DFT results

## hexagonal IrAl₃ (P6₃/mmc, no. 194), (112̄0) surface, 8.6-Å-thick slab
LDA results
DOS within ~0.2 eV of E_F: 0.282 states/eV per atom

## hexagonal GaN, (101̄0) surface, 11.2-Å-thick slab
revPBE results
EA: 3.82 eV
lab value: electron affinity 4.06 eV ((10-10) face, scanning tunnelling spectroscopy in vacuum)

## orthorhombic ordered Cd₀.₂₅Mg₀.₅Zn₀.₂₅O (Amm2, no. 38)
r2SCAN results
computed VBM–CBM gap: 1.94 eV

## rhombohedral TiSiC₂ (R3m, no. 160), point defect Zr_Ti, at a (0001) biaxial strain of -1% (ordered structure's axes), site fraction 1/16
PBE results
remark: doubtful: it includes the strain energy of another functional's geometry
energy of substitution: 0.57 eV

## trigonal ZrWC (P3m1, no. 156)
PET-MAD-S 1.6 (machine-learned potential) results
ΔE_f: -0.42 eV/atom

## Ta, film, in (111) orientation,, roughly 10 Å in thickness, outermost Ta sites occupied by W
PBE results
computed VBM–CBM gap: 0.00 eV

## orthorhombic ordered Ta₀.₅Nb₀.₅P (Imm2, no. 44), (010) surface, 10.0-Å-thick slab
HSEsol results
computed VBM–CBM gap: 0.00 eV

## monoclinic VMoCo₄ (C2/m, no. 12)
PBE results
volumetric mass density: 8.993 g/cm3
mean nearest-neighbor separation: 2.507 Å
unit cell dimension a: 4.399 Å
lattice parameter b: 7.710 Å
c: 4.400 Å
β angle of the conventional unit cell: 108.8 deg

## PbSbAsO6 (P312)
PBEsol results
ΔE_f: -1.44 eV/atom

## HfZrC2 (P4/nmm), (100) surface, 9.8 Å film
PBEsol results
mean nearest-neighbor separation: 2.222 Å
film thickness measured between the outermost atomic centers: 8.048 Å
shortest interatomic distance: 2.162 Å

## Bi2Te3 (R-3m), sheet, 3 layers
PBE+D3(BJ) results
hole effective mass (harmonic mean over directions): 0.655 mₑ

## orthorhombic Cu₂Al₃ (Immm, no. 71), point defect V_Al⁰ (next to 7 Al and 5 Cu), aluminum-rich, 35 atoms/cell
PBEsol results
formation enthalpy: 0.58 eV

## hexagonal ordered GaTe₀.₅Se₀.₅ (P6₃mc, no. 186)
PBE+D3(BJ) results
mean atomic volume: 27.3 Å³ per atom

## pyrite-type PtSb₂, point defect Ga_Sb, substituted fraction x = 1/32
PBE results
DOS within ~0.4 eV of E_F: 0.251 states/eV per atom

## gamma-SnF₂ (P4₁2₁2, no. 92)
PBEsol results
mean atomic volume: 17.5 Å³ per atom
lab value: SnF2 (P212121): volume 18.11 Å³/atom (diffraction)

## monoclinic ordered Na₂Si₀.₅Ge₀.₅S₂O (Cm, no. 8)
PBEsol results
electron band mass: 0.41 mₑ

## orthorhombic Sr₂PdAu₃Ge₄ (C222, no. 21)
SCAN results
remark: doubtful: it includes the strain energy of another functional's geometry
formation energy referenced to the I4/mmm phases of SrPd₂Ge₂ and SrAu₂Ge₂: -4.350 meV/atom

## trigonal ordered PtS₀.₅SeTe₀.₅ (P3m1, no. 156), point defect S_Se⁰ (site 1 of 2), 24-atom supercell, elemental reference states
r2SCAN results
remark: doubtful: it includes the strain energy of another functional's geometry
formation enthalpy: 0.05 eV

## alpha-Al₂O₃ (R3̄c, no. 167), (0001) surface, 8.8-Å-thick slab
PW91 results
remark: doubtful: it includes the strain energy of another functional's geometry
γ_surf: 1.60 J/m^2
lab value: Al2O3 (R-3c): mean surface energy 1 J/m² (from equilibrium with liquid nickel, sessile drop)

## cubic TiRuTe (F4̄3m, no. 216), point defect Sb_Te, substituted fraction x = 1/8
PBEsol results
remark: doubtful
total spin magnetic moment of the cell: 0.354 Bohr magnetons
largest local spin magnetic moment μ_spin: 0.056 Bohr magnetons

## O3-type NaCrS₂, point defect I_S, substituted fraction x = 1/14
r²SCAN+rVV10 results
remark: doubtful: it includes the strain energy of another functional's geometry
energy of substitution: 1.88 eV

## orthorhombic TiPtSi₂ (Pmn2₁, no. 31)
PET-MAD-S 1.6 (machine-learned potential) results
lowest zone-centre optic mode frequency (negative when imaginary): 85.34 1/cm

## AgCuIn2S4 (I-4), (100) surface, 11.2 Å film
HSE06 results
valence band maximum below the vacuum level: 5.68 eV

## tetragonal In₂AlSb₃ (I4̄m2, no. 119)
PBEsol results
computed VBM–CBM gap: 0.19 eV

## ilmenite NiTiO3 (R-3), (10-11) surface, 8.4 Å film
HSE03 results
largest local spin magnetic moment μ_spin: 1.698 Bohr magnetons

## trigonal Hf₄TaS₆Te₄ (P3̄m1, no. 164), point defect Teᵢ⁰, calculated in a cell of 45 atoms
r²SCAN+D3(BJ) results
DOS within ~0.4 eV of E_F: 0.389 states/eV per atom

## orthorhombic FePtPdNi (Pmmm, no. 47)
PET-OMat-S (machine-learned potential) results
G_H: 84.18 GPa
polycrystalline Young's modulus (Hill): 210.7 GPa
ν_VRH: 0.252

## orthorhombic ordered Sn₀.₅Ge₀.₅O₂ (Cmmm, no. 65), point defect Ge_Sn⁰, calculated in a cell of 24 atoms
r2SCAN results
computed width of the largest electronic gap close to E_F: 1.538 eV
computed ε(lowest unoccupied) − ε(highest occupied): 1.538 eV

## monoclinic Ag₃In₂BiO₆ (C2/m, no. 12), point defect V_Ag⁰ (site 2 of 2), calculated in a cell of 36 atoms
LDA results
computed width of the largest electronic gap close to E_F: 1.791 eV
computed ε(lowest unoccupied) − ε(highest occupied): 0.000 eV

## orthorhombic tridymite (SiO₂) (C222₁, no. 20), (110) surface, 13.2-Å-thick slab
LDA results
computed minimum direct band gap: 1.461 eV
lab value: bulk SiO2 (P42/mnm): optical gap 8.75 eV (single crystal, 290 K, optical absorption threshold)

## orthorhombic ordered Hf₀.₅Zr₀.₅O₂ (Pmmn, no. 59)
PET-MAD-S 1.6 (machine-learned potential) results
mean atomic volume: 11.2 Å³ per atom

## TaWMoN3 (R3), neutral C interstitial, 24-atom cell, from the pure elements
revTPSS results
remark: doubtful: it includes the strain energy of another functional's geometry
formation enthalpy: 4.17 eV